Calculated properties

M-gadolinium orthoniobate | PET-OMat-S (machine-learned potential) | cell volume per atom 13.1 Å³ per atom
NiAs-type titanium(II) telluride [P63/mmc], pressure: 4.5 GPa | LDA | cell volume per atom 19.4 Å³ per atom; vs expt.: TiTe (P63/mmc) at ambient pressure: volume = 20.34 Å³/atom (diffraction)
LaCeCu2Ge2 [P-6m2] | MACE-MPA-0 (machine-learned potential) | cell volume per atom 21.5 Å³ per atom
AlBN2 [P3m1] | LDA | cell volume per atom 8.0 Å³ per atom
NbSeBr2 [C2] | MACE-MPA-0+D3(BJ) (machine-learned potential) (remark: doubtful: it relaxed to a cell whose proportions differ from the given one's by over 8%) | cell volume per atom 26.5 Å³ per atom
Ba2Cu2BiAs [Pmmn] | GGA-PBEsol | cell volume per atom 27.1 Å³ per atom
K2SnAs2 [Ibam] | HSE | cell volume per atom 34.2 Å³ per atom
B2 W0.5Mo0.5 [Pm-3m], (001) plane strained biaxially by +2% | TPSS | cell volume per atom 16.1 Å³ per atom
Hf8CoPd3 [P4/mmm] | MACE-MPA-0 (machine-learned potential) | cell volume per atom 19.1 Å³ per atom
CaFe2Si2 [I4/mmm], -1% uniaxial strain along [001] | GGA-PBEsol | cell volume per atom 14.8 Å³ per atom
Hf2Ge [I4/mcm], +3% uniaxial strain along [110] | r²SCAN | cell volume per atom 19.5 Å³ per atom
LuAlTa2N4O2 [Fmm2] | MACE-MPA-0+D3(BJ) (machine-learned potential) | cell volume per atom 12.1 Å³ per atom
Ca3YNP2 [Immm], -1.5% uniaxial strain along [001] | GGA-PBEsol | cell volume per atom 21.5 Å³ per atom
PbMgF4 [Cmcm] | vdW-DF2 | cell volume per atom 14.7 Å³ per atom
TiAuAl [P63/mmc], (10-10) plane strained biaxially by +0.75% | MS-PBEl | cell volume per atom 16.4 Å³ per atom
NiRhAl2 [Fm-3m] | AM05 | cell volume per atom 12.6 Å³ per atom
Mg2Pd6B [Fm-3m], uniaxially strained by +3% along [110] | SevenNet-l3i5 (machine-learned potential) | cell volume per atom 15.1 Å³ per atom
Ga3BPAs2Sb [P1] | GGA-PBEsol | cell volume per atom 20.6 Å³ per atom
SrCaTi4O10 [P1], (100) plane strained biaxially by -3% | GGA-PBEsol | cell volume per atom 12.4 Å³ per atom
Ir2AgZn5 [I4/mmm], -0.5% uniaxial strain along [100] | GGA-PBEsol | cell volume per atom 13.8 Å³ per atom
Hf3Zr3PtLi [R3] | r²SCAN | cell volume per atom 20.4 Å³ per atom
NbRe3S2Se6 [P-6m2] | rev-vdW-DF2 | cell volume per atom 20.0 Å³ per atom
HgZn4S3Se2 [I-4m2] | r²SCAN | cell volume per atom 21.9 Å³ per atom
WAs [I41md] | GGA-PBEsol | cell volume per atom 16.0 Å³ per atom